First-principles data

lanthanum sesquisulfide in No. 15
functional: r²SCAN+D3(BJ)
volume: 31.0 Å³/atom
experimental value: La2S3 (Pnma): volume = 25.78 Å³/atom (diffraction)

Ge9C in No. 160, uniaxially strained by -1.6% along [0001]
functional: r²SCAN+rVV10
density of states within about 0.2 eV of the Fermi level: 0.066 states/eV per atom
energy relative to the unstrained cell: 2.959 meV/atom
uniaxial stress, positive in tension: -2.907 GPa

molybdenum trichloride in No. 167
functional: mBEEF
remark: not the ground state
net moment: 0.75 μB/atom

Fe3As2 in No. 164, cell parameters taken from Ru3As2
functional: r2SCAN meta-GGA
net moment: 1.57 μB/atom